First-principles data

- tetragonal In₄NPSbAs in I-4: DFT-HSE06 V/N 25.0 Å^3/atom
- zinc aluminate spinel: PET-OMAD-S (machine-learned potential) V/N 9.5 Å^3/atom; vs experiment: volume 9.44 Å³/atom (diffraction)
- orthorhombic silicon(IV) oxide (SiO₂) in C222₁, +4.5% uniaxial strain along [001]: DFT-PBEsol V/N 15.9 Å^3/atom; vs experiment: unstrained SiO2 (C2221): volume 15.08 Å³/atom (diffraction)
- tetragonal MgCd₄O₅ (magnesium cadmium oxide) in I4/m, +2% biaxial strain in the (100) plane: DFT-r2SCAN V/N 12.6 Å^3/atom
- cubic BaNbO₃: PET-OMAD-S (machine-learned potential) V/N 13.6 Å^3/atom; vs experiment: volume 13.18 Å³/atom (diffraction)
- tetragonal YCuMg₅ intermetallic in P4/mmm: r²SCAN-L V/N 22.4 Å^3/atom
- tetragonal PdCuIn₂ intermetallic in P4/mmm: DFT-r2SCAN V/N 17.1 Å^3/atom
- δ-Pd₂Al₃: EAM (force field) V/N 17.7 Å^3/atom
- rhombohedral CaZrN₂ (calcium zirconium nitride) in R-3m, at 8 GPa: DFT-PBEsol V/N 12.5 Å^3/atom
- antiperovskite Sr₃SnO, +1.2% biaxial strain in the (001) plane: DFT (LDA) V/N 26.1 Å^3/atom
- orthorhombic Rb₂CaI₃Cl in Immm: SevenNet-l3i5 (machine-learned potential) V/N 44.9 Å^3/atom
- trigonal GaAsSiSe in P3m1: rev-vdW-DF2 V/N 24.0 Å^3/atom
- YCu3Al2 in P6/mmm: BEEF-vdW V/N 16.3 Å^3/atom
- orthorhombic Re₂CoSn₃ intermetallic in Cmmm: DFT (LDA) V/N 18.7 Å^3/atom
- tetragonal Ge₂SiC in P-4m2: TPSS V/N 16.9 Å^3/atom
- orthorhombic YHfB₄ (yttrium hafnium boride) in Immm: DFT-PBEsol V/N 10.7 Å^3/atom
- rhombohedral Tl₆WO₁₂ (thallium tungsten oxide) in R-3: DFT-r2SCAN V/N 13.6 Å^3/atom
- hexagonal lead monotelluride (PbTe) in P6₃/mmc, +1.6% uniaxial strain along [11-20]: DFT-HSE06 V/N 35.4 Å^3/atom; vs experiment: unstrained PbTe (Fm-3m): volume 33.36 Å³/atom (120 K, diffraction)
- rhombohedral Sn₂Ge₃SiN₈ in R3m, +1.5% uniaxial strain along [0001]: PET-OMat-S (machine-learned potential) V/N 11.2 Å^3/atom
- c-boron monoarsenide: AFQMC V/N 13.6 Å^3/atom; vs experiment: volume 13.63 Å³/atom (diffraction)
- trigonal KPbIrH₆ (potassium lead iridium hydride) in P3m1: PET-OMAD-S (machine-learned potential) V/N 13.2 Å^3/atom
- rhombohedral hafnium(IV) sulfide (HfS₂) in R-3m, -1% uniaxial strain along [0001]: rev-vdW-DF2 V/N 22.5 Å^3/atom
- B5N4As in I-4: PET-OMAD-S (machine-learned potential) V/N 7.2 Å^3/atom
- monoclinic lanthanum zirconium oxide (La₂Zr₂O₇) in C2/m: DFT-PBEsol V/N 17.9 Å^3/atom; vs experiment: La2Zr2O7 (Fd-3m): volume 14.35 Å³/atom (diffraction)
- CsAg2RhF6 in R-3: PET-MAD-S 1.6+D3(BJ) (machine-learned potential) V/N 17.4 Å^3/atom
- MgCdHgTe3 in Cm: DFT-r2SCAN V/N 34.8 Å^3/atom
- tetragonal IrTiCu₆ intermetallic in P4/mmm: DFT-r2SCAN V/N 12.5 Å^3/atom
- trigonal Mg₂HgZn₅Se₈ (magnesium mercury zinc selenide) in P3m1, +1.5% uniaxial strain along [11-20]: SevenNet-0 (machine-learned potential) V/N 25.4 Å^3/atom
- tetragonal Pd₅SnSe₂ (palladium tin selenide) in I4/mmm, +1.5% biaxial strain in the (001) plane: r²SCAN+D3(BJ) V/N 18.0 Å^3/atom
- tetragonal ZnSc₄Zr intermetallic in P4/mmm: rMS-RPBEl V/N 23.1 Å^3/atom
- rhombohedral Hf₂V₃Ni intermetallic in R-3m: DFT-HSE06 V/N 15.5 Å^3/atom
- monoclinic PdSiS₄ in C2/m: optB86b-vdW V/N 18.5 Å^3/atom